Calculated properties

Calculations on orthorhombic Cs2TeO4 (Pnma) with HSE06 yield a calculated band gap of 4.94 eV.
Calculations on cubic Ca2AlNbO6 (calcium aluminum niobium oxide) (Fm-3m) with DD-r2SCANH with spin-orbit coupling yield a calculated band gap of 5.46 eV.
Calculations on CaPtF6 (R-3) with HSE06 yield a calculated band gap of 4.97 eV.
With DD-r2SCANH with spin-orbit coupling, we obtain for SrZn2P2 (P-3m1) a calculated band gap of 1.57 eV. Experiment gives it an optical gap of 1.7 eV (an indirect gap, at an unstated temperature, from a diffuse-reflectance Tauc plot, on a powder).
With HSE06, we obtain for rhombohedral Zr3N2 (zirconium nitride) (R-3c) a calculated band gap of 0.00 eV.
With HSE06, we obtain for orthorhombic LiBaN (lithium barium nitride) (Pnma) a calculated band gap of 1.31 eV.
With r2SCAN+rVV10, we obtain for Ca3TlBi2 (P4/mmm) a calculated band gap of 0.00 eV.
Calculations on orthorhombic CaSn2O4 (calcium tin oxide) (Imma) with r2SCAN yield a calculated band gap of 1.84 eV.
With G0W0 with spin-orbit coupling, we obtain for monoclinic RbTaSBr4 (C2) a calculated band gap of 3.60 eV.
Calculations on triclinic intermetallic Mg2Ag6Ga3 (P-1) with r2SCAN yield a calculated band gap of 0.00 eV.
Calculations on tetragonal La2SnO (lanthanum tin oxide) (P4/nmm) with HSE06 yield a calculated band gap of 0.00 eV.
With r2SCANh, we obtain for Ga26SnN27 (Fm-3m) a calculated band gap of 0.00 eV.